Simulation summary

We ran PET-MAD-S 1.6 (machine-learned potential) on TiSe2 (space group Pbcn) and found that its cell volume per atom is 22.2 Å^3/atom. Experiment gives TiSe2 (P-3m1) a volume of 21.80 Å³/atom (diffraction).

We ran GW (G₀W₀@r²SCAN) on Ga₂CaSe₄ (space group P-42m) and found that its calculated VBM–CBM gap is 2.44 eV.

When Rb2PbCd2S4 (space group C2/m) is calculated with HISS, the calculated VBM–CBM gap is 2.79 eV.

When EuC₂ (space group I4/mmm) is calculated with HISS (remark: doubtful), the calculated VBM–CBM gap is 0.67 eV.

We ran DFT-HSE06 on Sn₃SbO₄F₃ (space group R3) and found that its calculated VBM–CBM gap is 3.51 eV.

When TiSnHf₂O₈ (space group Cmm2) is calculated with DFT-HSE06, the E_f is -2.99 eV per atom.

We ran rev-vdW-DF2 on HgZn3S3Te (space group R3m) (remark: doubtful: it includes the strain energy of another functional's geometry) and found that its E_f is -0.55 eV per atom.

We ran DFT-r2SCAN on AlLuK₂O₄ (space group P2/m) (remark: without LO-TO splitting) and found that its highest optical phonon frequency at Γ is 592 cm⁻¹.

When InPd₅Sb (space group P4/mmm) is calculated with DFT-PBEsol, the N(E) within ~0.2 eV of EF is 0.192 states/eV per atom, the polycrystalline shear modulus in the Voigt-Reuss-Hill approximation is 54.05 GPa, the E_VRH is 145.7 GPa, the single-crystal elastic constant C11 is 204.2 GPa, the single-crystal elastic constant C12 is 128.4 GPa and the single-crystal elastic constant C13 is 142.3 GPa.

When Mg₂SrAs₂ (space group P-3m1) (constrained to the SrMg₂P₂ lattice) is calculated with TASK, the calculated lowest direct band-gap energy E_dir is 3.275 eV.

When Al₄B₂As₃Sb₃ (space group P3m1) is calculated with DFT-PBEsol, the min. optical phonon freq. at Γ (imag. as negative) is 31.02 cm⁻¹.

When NiCo₂W (space group P4/mmm) is calculated with DFT-PBEsol, the min. optical phonon freq. at Γ (imag. as negative) is 137.2 cm⁻¹.

We ran DFT-PBEsol on TiAg₃LiSe₃S (space group R3m) and found that its bulk modulus B is 36 GPa.

When AlHg₂AgO₄ (space group I-42m) is calculated with DFT-r2SCAN, the E_f is -1.12 eV per atom.

We ran DFT-PBEsol on Ba2InAlO5 (space group Imma) and found that its electron band mass is 0.29 m_0.

We ran PET-OMAD-S (machine-learned potential) on Al2CO (space group P-4m2) (+2% biaxial strain in the (001) plane) and found that its mean κ_lat (T = 300 K) is 55.60 W/(m·K), its κL (⊥ c, 300 K) is 62.35 W/(m·K), its c-axis phonon thermal conductivity κph at T = 300 K is 42.08 W/(m·K) and its average lattice thermal conductivity of the isotopically pure crystal at 300 K is 55.68 W/(m·K).

When SrCaBr4 (space group P2/m) is calculated with M05, the calculated VBM–CBM gap is 6.73 eV.

When AgSnSb (space group F-43m) (+2.25% uniaxial strain along [001], other dimensions held) is calculated with HISS+SOC, the calculated VBM–CBM gap is 0.00 eV.

We ran rev-vdW-DF2 on Al₂LaGe₂ (space group P-3m1) and found that its cell volume per atom is 23.0 Å^3/atom. Experiment gives it a volume of 22.43 Å³/atom (diffraction).

When In₃TeS₂ (space group C2/m) is calculated with rVV10, the polycrystalline shear modulus in the Voigt-Reuss-Hill approximation is 10.20 GPa, the E_VRH is 27.07 GPa, the ω_max(Γ) of the simulation cell is 271.5 cm⁻¹, the ΔE_mix vs. R-3m InTe and R-3m InS is 11.35 meV/atom and the νH is 0.327.

When V₃NbY₄Si₄ (space group I-42m) is calculated with DFT-PBEsol, the spin polarization near the Fermi level is 4.76 % and the largest atomic spin magnetic moment is 0.187 Bohr magnetons.

We ran DFT-HSE06 on SnPb₂STe₂ (space group P3m1) ((0001) in-plane biaxial strain of +0.8%) and found that its calculated lowest direct band-gap energy E_dir is 0.788 eV, its E(ε) − E(0) is 0.853 meV/atom and its avg. in-plane stress (+ = tension) is 0.546 GPa.

When GaRu₂P (space group P4/mmm) is calculated with PET-MAD-S 1.6 (machine-learned potential) (remark: without LO-TO splitting), the highest optical phonon frequency at Γ is 385 cm⁻¹.

When Eu3Mg2Cu2P4 (space group P-3m1) (on the lattice of Ba3Mg2Cu2P4) is calculated with DFT-PBEsol, the min. optical phonon freq. at Γ (imag. as negative) is 40.65 cm⁻¹.